Simulation summary

Experimentally, KHF2 (I4/mcm) has a formation enthalpy of -920 kJ/mol (298 K). Within PBE+D3, α-KHF2 is found to have a formation energy of -2.34 eV per atom.
Experimentally, Pd(IO3)2 (Pbca) has a = 5.839, b = 6.037, c = 15.071 Å (293 K, diffraction, on the paper's own axes). Within r²SCAN0, Pd(IO3)2 in Pbca, no. 61 is found to have a lattice constant a of 5.964 Å, a lattice constant b of 6.095 Å and a lattice constant c of 14.834 Å.
As measured, Ni2B (I4/mcm) has a volume of 8.82 Å³/atom (diffraction). Within r2SCAN, Ni2B in I4/mcm, no. 140 is found to have a volume of 8.6 Å³ per atom.
Experimentally, GdPdBi (F-43m) has a = 6.68 Å (single crystal, XRD on crystal facets). Within LDA, half-Heusler GdPdBi is found to have a lattice constant a of 6.598 Å.
In the lab, CaWO4 (I41/a) shows a volume of 13.03 Å³/atom (diffraction). CaWO4 in I41/a was studied in HSE06, where its volume equals 13.2 Å³ per atom.
As measured, SrF2 (Fm-3m) has a longitudinal speed of sound of 5.228 km/s (260 K, Hill average of single-crystal elastic constants), a transverse speed of sound of 2.845 km/s (300 K, Hill average of single-crystal elastic constants) and a Debye temperature of 380 K (from elastic constants, ultrasonic elastic constants at low temperature). Within SCAN, cubic SrF2 in Fm-3m is found to have a longitudinal speed of sound of 5.50 km/s, a transverse speed of sound of 2.94 km/s and a Debye temperature of 388 K.
Measurements on V5O9 (P-1) find a band gap of 0.2 eV. Within optB86b-vdW, Magnéli phase V5O9 in P-1, no. 2 is found to have a calculated band gap of 0.00 eV.
Within r²SCANh, cubic Cs2NaFeCl6 is found to have a formation energy of -1.90 eV per atom.